First-principles data

As1 Ba1 F1 Mg1 (space group P4/nmm, no. 129) by N12-SX => calculated Eg (direct) 1.998 eV
CuInTe2 (space group I-42d) by HISS => calculated Eg (direct) 1.310 eV [lab value: band gap = 0.96 eV]
ordered W0.25Mo0.75Se2 (space group P-6m2, no. 187) by HSE06+D3(BJ) => calculated Eg (direct) 1.907 eV
ZnGa2O4 spinel by BEEF-vdW => calculated Eg (direct) 2.528 eV
LaCoO3 (space group R-3c) by DFT-HSE06 => calculated Eg (direct) 2.658 eV [lab value: band gap = 0.3 eV (at an unstated temperature, by optical conductivity)]
Ba4Ge3O10 (space group I4/mmm), on the lattice of Ba4Sn3O10 by DFT-HSE06 => calculated Eg (direct) 1.505 eV
Cd2 In1 K1 Se4 (space group I-42m, no. 121), +3% (001) biaxial strain, out-of-plane dimension fixed by DFT-HSE06 (remark: doubtful: it relaxed to a cell whose proportions differ from the given one's by over 8%) => calculated Eg (direct) 1.428 eV, elastic strain energy 15.50 meV atom⁻¹, average in-plane stress (σxx + σyy)/2 (tensile > 0) 2.433 GPa
α-cristobalite GeO2 (space group P4_12_12, no. 92), uniaxially strained by +0.75% along [100] by DFT-PBEsol => calculated Eg (direct) 3.371 eV [lab value: unstrained GeO2 (rutile, P42/mnm): band gap = 4.6 eV (single crystal, spectroscopic ellipsometry)]
La2 Mg1 O6 Sn1 (space group R-3, no. 148), uniaxially strained by +2.4% along [0001] by HISS => calculated Eg (direct) 7.418 eV, elastic strain energy 5.136 meV atom⁻¹, σ_uniaxial (tensile > 0) 5.312 GPa
La1 O3 Sc1 (space group Imma, no. 74) by DFT-HSE06 => calculated Eg (direct) 5.610 eV [lab value: La1 O3 Sc1 (Pnma): band gap = 6.0 eV (onset of optical conductivity)]
Ca1 Ge1 Mg1 (space group F-43m, no. 216) by HSEsol => calculated Eg (direct) 1.688 eV
O4 Sn1 Sr2 (space group Cmce, no. 64), -1% (100) biaxial strain by DFT-HSE06 => calculated Eg (direct) 4.931 eV, elastic strain energy 2.379 meV atom⁻¹, average in-plane stress (σxx + σyy)/2 (tensile > 0) -2.601 GPa [lab value: unstrained O4 Sn1 Sr2 (Cmce): optical gap = 4.6 eV (roughly, at an unstated temperature, by optical absorption)]